| Formula | Space group | System | Theory | Remark | Result | experiment |
|---|---|---|---|---|---|---|
| CuCdAlSe3 | Cm | - | HSE | - | theoretical band-gap energy 1.39 eV | - |
| LaIrGe | P-6m2 | - | HISS+SOC | - | density of electronic states g(E) within roughly 0.2 eV on either side of the Fermi level 0.746 states/eV per atom; Fermi velocity averaged over the Fermi surface 3.794 10⁵ m/s | - |
| NbWMo3 | Cmcm | - | PET-OMat-S (machine-learned potential) | - | ΔEf -0.08 eV per atom | - |
| Ni2Al3 | I4/mmm | - | GGA-PBEsol | - | density of electronic states g(E) within roughly 0.2 eV on either side of the Fermi level 0.266 states/eV per atom | - |
| Co4ZrTaSi4 | Cmmm | biaxially strained by +0.8% in the (001) plane | PET-MAD-S 1.6 (machine-learned potential) | - | E_strain 2.158 meV atom⁻¹; mean biaxial stress (tension positive) 3.285 GPa | - |
| YScO4 | Cm | at 3 GPa | HSE | without LO-TO splitting | highest Γ-point phonon frequency 1020 cm^-1 | - |
| Nb6Cu3Ag | Amm2 | biaxially strained by -1.5% in the (010) plane | PET-OMat-S (machine-learned potential) | - | volume per atom 16.3 Å³ per atom | - |
| InGeTe2 | R-3m | biaxially strained by +1.5% in the (0001) plane | GGA-PBEsol | - | theoretical band-gap energy 0.00 eV | - |
| bromellite (beryllium monoxide) | - | - | PET-OMAD-S (machine-learned potential) | - | volume per atom 6.9 Å³ per atom | volume 6.90 Å³/atom (diffraction) |
| Ru2Pt | Immm | - | r²SCAN | - | density of electronic states g(E) within roughly 0.2 eV on either side of the Fermi level 0.777 states/eV per atom; Fermi velocity averaged over the Fermi surface 5.061 10⁵ m/s; direction-averaged Drude plasma frequency 7.134 eV; direction-averaged ρλ 6.114 10⁻¹⁶ Ω m² | - |
| Al4GeSiO10 | Amm2 | - | rigid-ion Morse (force field) | doubtful: it relaxed to a cell whose proportions differ from the given one's by over 8% | bulk modulus B 198 GPa | - |
| Cs2RbTlPd2S4 | Cm | - | HSE | - | avg. distance from Rb to its 17 NNs 3.894 angstrom; avg. distance from Tl to its 17 NNs 3.877 angstrom | - |
| YZr2Pt3 | P4/mmm | - | r²SCAN | - | volume per atom 19.8 Å³ per atom | - |
| CsPdI3 | C2/m | - | r²SCAN | without LO-TO splitting | highest Γ-point phonon frequency 214 cm^-1 | - |
| TiRhSn | P63/mmc | - | HSE | - | ΔEf -0.75 eV per atom | - |
| Al4P2AsSb | P3m1 | - | PET-OMat-S (machine-learned potential) | without LO-TO splitting | highest Γ-point phonon frequency 421 cm^-1 | - |
| Ba2Sc2O5 | P4/mmm | at 9 GPa | rigid-ion Morse (force field) | without LO-TO splitting | highest Γ-point phonon frequency 938 cm^-1 | - |
| MgZr3N | Pm-3m | - | SevenNet-0 (machine-learned potential) | - | bulk modulus B 144 GPa | - |
| KGaTe2 | I-42d | - | HSE | - | theoretical Eg^dir 2.182 eV | - |
| TiNbMo4 | P-3m1 | - | HSE | - | C33 253.7 GPa; C44 86.83 GPa; ν_VRH 0.362; vL (polycrystal) 5.973 km s⁻¹; shear sound speed (polycrystalline) 2.776 km s⁻¹; θD from elastic constants 371.4 K | - |
| Cs2MoF5 | P4/mmm | biaxially strained by -0.75% in the (001) plane | r²SCAN | not the ground state | volume per atom 22.7 Å³ per atom | - |
| Na2Mg2Si2O7 | P-31m | - | GGA-PBEsol | - | bulk modulus B 117 GPa | - |
| chalcopyrite CdSnAs2 | I-42d | -0.8% biaxial strain in the (110) plane | GGA-PBEsol | - | unit-cell edge length a 6.099 angstrom; cell length c 11.91 angstrom; D_calc 5.715 g cm⁻³; average nearest-neighbor distance ⟨dNN⟩ 2.615 angstrom; minimum first-shell coordination distance d_min of As 2.613 angstrom; longest As–neighbour distance in the first coordination sphere 2.628 angstrom | unstrained CdSnAs2 (chalcopyrite, I-42d): a = 6.089, c = 11.925 Å (298 K), density 5.716 g/cm³ (298 K, X-ray) |
| Ca3SiO | Imma | - | MACE-MPA-0 (machine-learned potential) | - | volume per atom 21.5 Å³ per atom | Ca3SiO (Pnma): volume 20.98 Å³/atom (diffraction) |